Calculated properties

formula  symmetry  case  observed  theory  remark  result
ordered In₀.₅Ga₀.₅N  Pmn2₁  -  In0.5Ga0.5N (alloy, wurtzite, P63mc): band gap = 1.75 eV (film, 295 K, optical absorption)  RPBE  -  calculated Eg 0.62 eV
HfSTe  P3m1  ultrathin sheet, 4-layer stack  -  GGA-PBE  doubtful  work function φ 4.92 eV
ordered In₀.₄Ga₀.₄Al₀.₂As  R3m  -  -  SevenNet-0 (machine-learned potential)  -  lowest optical phonon frequency at Γ (imaginary shown as negative) 30.66 cm-1
PdCo₂IrSi₈  P2/m  -  -  DFT-LDA  -  E_form -0.53 eV atom⁻¹
Heusler LiPd₂Ga  -  neutral missing palladium atom, 32-atom simulation cell  -  GGA-PBEsol  doubtful  near-Fermi-level density of states (DOS, window half-width ≈ 0.4 eV) 0.365 states/eV per atom
ordered Sn₀.₅Ge₁.₅SiN₄  Pm  neutral missing germanium atom (site 2 of 3), 28-atom simulation cell  -  GGA-PBEsol  doubtful: the moment doesn't fit the electron count, so bands are partly filled on this k-mesh  total magnetic moment per cell 2.389 Bohr magnetons; largest local spin magnetic moment μ_spin 0.477 Bohr magnetons
Al2SeS  P63mc  sheet, 3 layers  -  r2SCAN+D4  -  IP 5.96 eV
FeCo2Pt  Pmmm  (110) surface, 6.3 Å film  -  EAM (force field)  -  surface energy γ 2.25 J m-2
Hf₃S₅Te  -  ultrathin sheet  -  GGA-PBEsol  doubtful  IP 5.21 eV
TaMoCN  P3m1  -  -  GGA-PBE  -  near-Fermi-level density of states (DOS, window half-width ≈ 0.4 eV) 0.343 states/eV per atom
rhodium silicide(010) surface  P2₁/c  slab thickness = 6.9 Å  -  DFT-LDA  -  work function φ 4.87 eV
ordered Cd₀.₂₅Hg₀.₂₅Mg₀.₁₂₅Zn₀.₃₇₅Se  Cm  -  -  r2SCAN meta-GGA  -  harmonic mean of the directional hole effective masses 0.219 m_0
marcasite-type OsP2  Pnnm  (010) surface, 14.7 Å film  -  GGA-PBE  -  IP 5.39 eV
La₂CoIn₈  P4/mmm  lead-on-indium substitution (site 3 of 3), 6.25% Pb doping  -  r2SCAN meta-GGA  -  near-Fermi-level density of states (DOS, window half-width ≈ 0.4 eV) 0.470 states/eV per atom
InGaAlP₃(010) surface  Imm2  slab thickness = 4.0 Å  -  GGA-PBEsol  -  calculated Eg (direct) 1.674 eV
Mg₂CdS₃  Cmc2₁  -  -  PET-OMat-S (machine-learned potential)  -  mixing energy relative to CdS and MgS in the P63mc structure 1.278 meV/atom
AlSnN₂Br  -  (100)-oriented film, approximately 7 Å thick, indexed in the unit cell of the ordered structure  -  GGA-PBEsol  -  length of lattice vector a 3.696 angstrom; unit-cell parameter b 11.34 angstrom; average nearest-neighbour interatomic distance 2.001 angstrom; vertical distance between the top and bottom atoms 6.342 angstrom
PtNiSi₂(010) surface  Pmc2₁  slab thickness = 11.7 Å  -  GGA-PBE  -  surface energy γ 1.96 J m-2
rock-salt silver(I) chloride(001) surface  Fm3̄m  slab thickness = 8.4 Å  AgCl (Fm-3m): ionisation energy = 7.55 eV (UPS)  DFT-LDA  -  IP 5.94 eV
alpha-tantalum metal(110) surface  -  slab thickness = 20.9 Å  Ta (bcc, Im-3m): mean surface energy = 2.9 J/m² (value for 0 K)  GGA-PBE  -  surface energy γ 2.37 J m-2
ordered W₀.₅Mo₀.₅GeSi(010) surface  Cmmm  slab thickness = 8.1 Å  -  GGA-PBE  -  surface energy γ 1.63 J m-2
SnGeSe4  P2/m  sheet, 2 layers  -  PBE+D3(BJ)  -  cleavage energy 0.38 J m-2
ordered Ba₀.₅Ca₀.₅F₂  R3̄m  lutetium-on-barium substitution, 1 of 4 replaced  -  PBEsol+D3(BJ)  doubtful: it includes the strain energy of another functional's geometry  energy of substitution 2.20 eV
rock-salt gallium(III) nitride  Fm3̄m  -  GaN (P63mc): volume = 11.52 Å³/atom (diffraction)  SevenNet-0 (machine-learned potential)  -  cell volume per atom 9.8 Å³ per atom
yttrium mononitride  -  (001)-oriented film, thickness ~12 Å, La replacing the outermost Y atoms  -  DFT-LDA  -  work function φ 2.19 eV
Cu₄BiP₃S₄  Pm  -  -  GGA-PBEsol  -  near-Fermi-level density of states (DOS, window half-width ≈ 0.4 eV) 0.147 states/eV per atom
La₂OSe₂  P2₁/c  -  -  GGA-PBEsol  -  length of lattice vector a 8.881 angstrom; unit-cell parameter b 7.395 angstrom; unit-cell parameter c 7.362 angstrom; ρ 6.294 g/cc; average nearest-neighbour interatomic distance 2.629 angstrom; angle between the a and c axes of the conventional cell 99.59 degrees
InGaAlN₃  Imm2  -  -  revPBE+D3(BJ)  -  calculated largest gap near EF 1.253 eV; calculated electronic gap between occupied and empty levels 1.253 eV
BaSrRuSnO₆  I4̄  -  -  DFT-LDA  doubtful: the cell and its end members may not have kept one structure  mixing energy relative to Sr₂RuSnO₆ and Ba₂RuSnO₆ in the I4/m structure 9.090 meV/atom
copper monoselenide  Pmmn  ultrathin sheet, thickness 1 layer  -  PBE+D3  -  calculated Eg 0.00 eV
titania  Pnma  -  TiO2 (P42/mnm): volume = 10.41 Å³/atom (diffraction)  SevenNet-l3i5 (machine-learned potential)  -  cell volume per atom 17.1 Å³ per atom
TaNb2CN2  Immm  -  -  GGA-PBE  -  near-Fermi-level density of states (DOS, window half-width ≈ 0.2 eV) 0.440 states/eV per atom